Computed values

Within r²SCAN+rVV10, Cs₂SnP₂Se₆ [No. 14] is found to have a volume of 32.9 Å³/atom. In experiments on it, the volume is 32.97 Å³/atom (293 K, diffraction).

Within r²SCAN+D3, monoclinic KLuW₂O₈ is found to have a volume of 12.7 Å³/atom. In experiments on it, the volume is 12.85 Å³/atom (293 K, diffraction).

B35 FeGe was studied in vdW-DF-cx, where its energy of formation equals -0.16 eV/atom.

Within HSEsol, C [Fd-3m] (remark: without LO-TO splitting) is found to have a top optical phonon of 1382 cm-1. Experiment gives it a highest zone-centre phonon of 1332 cm⁻¹ (diamond, single crystal, T2g, Raman).

rock-salt LiBr was studied in DFT (r2SCAN), where its electronic permittivity equals 3.21. Experiment gives it an electronic permittivity of 3.16 (square of refractive index).

Nb₅Si₃ [No. 140] was studied in vdW-DF2, where its lattice constant a equals 6.707 Å and its lattice constant c equals 12.133 Å. In the lab, it shows a = 6.57 Å (α, tetragonal).

Within RPBE, cubic SrTiO₃ is found to have an elastic constant C33 of 285 GPa, an elastic constant C44 of 106 GPa and an elastic constant C66 of 106 GPa. Measurements on SrTiO3 (Pm-3m) find a C44 of 127 GPa (cubic).

post-perovskite CaIrO₃ was studied in revTPSS (remark: in its own antiferromagnetic order), where its net moment equals 0.00 μB/atom. Measurements on it find a saturation moment per atom of 0.008 μB (polycrystal, 5 K, SQUID magnetometry).

Within RPBE, Ni3S2 [R32] is found to have a volume of 13.9 Å³/atom. Measurements on Ni3S2 (R32) find a volume of 13.50 Å³/atom (diffraction).

Within PET-OMATPES (a learned potential that was trained on r²SCAN), at its own relaxed structure and not DFT's, baryte (BaSO₄) is found to have a volume of 14.4 Å³/atom. When it is measured, the volume is 14.44 Å³/atom (diffraction).

Rb₃Sb₂Br₉ [No. 164] was studied in vdW-DF3-opt2, where its volume equals 35.4 Å³/atom. Measurements on Rb3Sb2Br9 (P-3m1) find a volume of 37.89 Å³/atom (diffraction).

B1 SrS was studied in AM05, where its volume equals 27.0 Å³/atom. Experiment gives it a volume of 27.27 Å³/atom (diffraction).

green phase BaTm₂CuO₅ was studied in DFT-PBEsol, where its electronic permittivity equals 7.07.

Heusler Rh2CuSn [Fm-3m] was studied in HSE06+D3, where its lattice constant a equals 6.054 Å. When it is measured, a = 6.146 Å (diffraction).

Within an optimally tuned hybrid with spin-orbit coupling, CaZn2N2 [P-3m1] (on the r2SCAN structure) is found to have a theoretical band gap of 1.82 eV. In the lab, it shows a band gap of 1.9 eV (crystalline CaZn2N2, powder, 300 K, optical absorption).

Within AM05, EuF3 [Pnma] is found to have a volume of 12.7 Å³/atom. In experiments on EuF3 (Pnma), the volume is 12.74 Å³/atom (diffraction).

SbSBr [No. 62] was studied in r²SCAN+D3, where its lattice constant a equals 8.353 Å, its lattice constant b equals 3.947 Å and its lattice constant c equals 9.785 Å. In the lab, it shows a = 8.26, b = 3.97, c = 9.79 Å (diffraction, on the paper's own axes).

wurtzite AlN [P63mc] was studied in PBE0 (remark: without LO-TO splitting), where its top optical phonon equals 746 cm-1. In experiments on AlN (F-43m), the highest zone-centre phonon is 646 cm⁻¹ (film, infrared spectroscopic ellipsometry).

1T-HfTe₂ [No. 164] was studied in HSE06+D3, where its lattice constant a equals 3.892 Å and its lattice constant c equals 6.440 Å. In experiments on HfTe2 (P-3m1), a = 3.95, c = 6.66 Å (hexagonal).

Within DFT (r2SCAN), ZnO is found to have an isotropic shear modulus of 43.0 GPa, an isotropic Young's modulus of 118 GPa, an isotropic Poisson's ratio of 0.369, an elastic constant C11 of 211 GPa, an elastic constant C13 of 112 GPa and an elastic constant C33 of 221 GPa. When it is measured, the shear modulus is 45.55 GPa (wurtzite, single crystal, 293 K, Hill average from single-crystal constants, ultrasonic pulse), the Young's modulus is 119 GPa (ceramic, 298 K, 0.5% porosity), the Poisson's ratio is 0.34, the C11 is 209 GPa (bulk), the C13 is 105.1 GPa (single crystal) and the C33 is 210.9 GPa (single crystal).

RbFeMo2O8 [P-3m1] was studied in PBEsol, harmonic, on the crystal relaxed again in that, where its highest phonon at Γ with LO-TO splitting equals 951 cm⁻¹.

Within r²SCAN+rVV10, CaC2-type LuC₂ is found to have a volume of 12.6 Å³/atom.

Within rev-vdW-DF2, GaSb is found to have an isotropic shear modulus of 28.9 GPa, an isotropic Young's modulus of 71.8 GPa, an isotropic Poisson's ratio of 0.241, an elastic constant C11 of 73.1 GPa, an elastic constant C12 of 32.8 GPa and an elastic constant C13 of 32.8 GPa. Experiment gives it a shear modulus of 34.2 GPa (isotropic average of measured elastic constants), a Young's modulus of 76 GPa (cubic, 298 K), a Poisson's ratio of 0.31 (zincblende), a C11 of 88.4 GPa (at 298 K, from ultrasonic wave velocities) and a C12 of 40.23 GPa (cubic).

Within B3LYP, tetragonal ZrO₂ is found to have a lattice constant a of 3.621 Å and a lattice constant c of 5.287 Å. When ZrO2 (P42/nmc) is measured, a = 5.11 Å (tetragonal, face-centred fluorite-type cell).

monoclinic La₂Ti₂O₇ was studied in B3LYP, where its static permittivity equals 52.7. When La2Ti2O7 (P21) is measured, the static permittivity is 50 (ceramic).

Within rVV10, high-temperature Ru₂Ge₃ is found to have a lattice constant a of 5.838 Å and a lattice constant c of 9.467 Å. Measurements on Ru2Ge3 (P-4c2) find a = 5.709 Å (tetragonal Ru2Si3 type, x-ray diffraction).

Within BLYP, MgIn2S4 [Imma] is found to have a theoretical band gap of 0.57 eV.

Within PET-OMATPES (a learned potential that was trained on r²SCAN), at its own relaxed structure and not DFT's, rutile FeF2 [P42/mnm] is found to have an energy of formation of -2.36 eV/atom. In experiments on it, the formation enthalpy is -744 kJ/mol.

cubic In₂O₃ was studied in r²SCANh, where its lattice constant a equals 10.122 Å. As measured, it has a = 10.117 Å (cubic bixbyite, single crystal, flux-grown).

Within revTPSS, Reuss's bound, as under hydrostatic pressure, ferroelectric NaNO₂ is found to have a bulk modulus of 21 GPa. Measurements on NaNO2 (Imm2) find a bulk modulus of 21.9 GPa (single crystal, X-ray diffraction in a diamond anvil cell).

Within revPBE, alpha-V₂O₅ (remark: it relaxed far from the starting structure) is found to have an energy of formation of -2.19 eV/atom. In the lab, it shows a formation enthalpy of -1558 kJ/mol (orthorhombic, 298 K).

alpha-CuSCN (on the r2SCAN structure) was studied in mBJ, where its theoretical band gap equals 2.77 eV. In experiments on CuSCN (phase not stated), the band gap is 3.4 eV (p-type).